Task: estimate the optB86b-vdW result for ordered GeS₀.₅Se₀.₅ in Pmc2₁.
Answer: theoretical band gap 1.10 eV
In experiments on GeS0.5Se0.5 (alloy, Pnma), the band gap is 1.38 eV (polarised absorption and photoreflectance).